crystal & symmetry & system & method & remark & top zone-centre optical mode [cm^-1] & measured \\
\hline
cubic As1 Ge1 Pd1 & F-43m & using the NiGeAs cell parameters & DFT (PBE) & without LO-TO splitting & 217 & - \\
trigonal ordered BaHf0.5Zr0.5S3 & P-3m1 & - & PET-MAD-S 1.6 (machine-learned potential) & without LO-TO splitting & 359 & - \\
pyrite iron disulfide & Pa-3 & - & r2SCAN meta-GGA & without LO-TO splitting & 449 & highest zone-centre phonon 430 cm⁻¹ (pyrite, cubic, single crystal, 300 K, micro-Raman) \\
tetragonal aluminum phosphate & I-4 & - & DFT (PBEsol) & without LO-TO splitting & 1090 & - \\
YPbPI2 & P-6m2 & at 6 GPa & PBE+D3(BJ) & without LO-TO splitting & 415 & - \\
cubic ordered Hf0.5Ti0.5O2 & F-43m & - & DFT (PBE) & without LO-TO splitting & 971 & - \\
hexagonal ordered In0.5Ga0.5Se & P6_3mc & - & PBE+D3(BJ) & without LO-TO splitting & 264 & - \\
Al4HfZrC5 & R3m & - & PET-OMAD-S (machine-learned potential) & without LO-TO splitting & 783 & - \\
cubic sodium arsenide & Fm-3m & ε_[110] = -1%, uniaxial & SevenNet-0+D3(BJ) (machine-learned potential) & without LO-TO splitting & 188 & - \\
rhombohedral As1 Cu3 Se3 & R3c & - & SevenNet-l3i5+D3(BJ) (machine-learned potential) & without LO-TO splitting & 220 & - \\
BaZnAsI & Pmm2 & - & MACE-MPA-0 (machine-learned potential) & without LO-TO splitting & 278 & - \\
tetragonal Al2 Os1 & I4/mmm & (001) biaxial strain, ε = +1.6% & r2SCAN meta-GGA & without LO-TO splitting & 469 & - \\
trigonal selenium & P3_221 & - & PET-OMat-S (machine-learned potential) & without LO-TO splitting & 226 & highest zone-centre phonon 233 cm⁻¹ (trigonal, vibrational spectroscopy) \\
tetragonal ordered Mg0.5Zn0.5S & P-4m2 & - & DFT-LDA & without LO-TO splitting & 360 & - \\
hexagonal chromium disilicide & - & at 4.5 gigapascals & DFT-LDA & without LO-TO splitting & 502 & CrSi2 (P6422) at ambient pressure: highest zone-centre phonon 456 cm⁻¹ (single crystal, 295 K, circularly polarised Raman) \\
trigonal As1 B2 Sb1 & P3m1 & - & r²SCAN+rVV10 & without LO-TO splitting & 677 & - \\
tetragonal ordered Sr2AlTa0.5Nb0.5O6 & I4/mmm & - & DFT (PBE) & without LO-TO splitting & 924 & - \\
sulvanite Cu3NbS4 & P-43m & - & DFT (PBEsol) & without LO-TO splitting & 433 & highest zone-centre phonon 440 cm⁻¹ (infrared reflectivity) \\
hexagonal Ca1 Ge1 Hg1 Sb2 & P-6m2 & - & PET-OMAD-S (machine-learned potential) & without LO-TO splitting & 230 & - \\
LiPtInGa & F-43m & on the lattice of LiPtAgGa & DFT (PBE) & without LO-TO splitting & 330 & - \\
orthorhombic Mn1 Pt1 Te2 & Imm2 & - & PET-OMat-S (machine-learned potential) & without LO-TO splitting & 181 & - \\
rutile-type tellurium dioxide & - & - & r2SCAN meta-GGA & without LO-TO splitting & 534 & TeO2 (P41212): highest zone-centre phonon 786 cm⁻¹ (at 85 K, by Raman scattering, on a single crystal) \\
rhombohedral ordered AlAs0.75Sb0.25 & R3m & - & DFT (PBEsol) & without LO-TO splitting & 375 & - \\
GeSi2 & P-3m1 & +3.6% biaxial strain in the (0001) plane, other dimensions held & GFN1-xTB (tight binding) & without LO-TO splitting & 381 & - \\
rhombohedral Al2 C1 S1 & R3m & -3% biaxial strain in (0001), no Poisson relaxation & DFT (PBE) & without LO-TO splitting & 739 & - \\
cadmium chloride & - & 2D sheet & DFT (PBE) & without LO-TO splitting & 224 & - \\
zinc-blende mercury selenide & - & - & DFT-LDA & without LO-TO splitting & 137 & highest zone-centre phonon 133 cm⁻¹ (90 K, Raman scattering) \\
cubic CsPbBr3 & Pm-3m & +1% uniaxial strain along [110] & DFT (PBEsol) & without LO-TO splitting & 94 & - \\
In2SeS & R3m & - & SevenNet-0+D3(BJ) (machine-learned potential) & without LO-TO splitting & 270 & - \\
cubic Ca1 Cd1 & Pm-3m & using the SrCd cell parameters & r2SCAN meta-GGA & without LO-TO splitting & 105 & - \\
I1 P1 Zr1 & - & 2D sheet, +3% in-plane biaxial strain & r2SCAN meta-GGA & without LO-TO splitting & 288 & - \\
Sb2Te3 & - & sheet & DFT (PBE) & without LO-TO splitting & 170 & - \\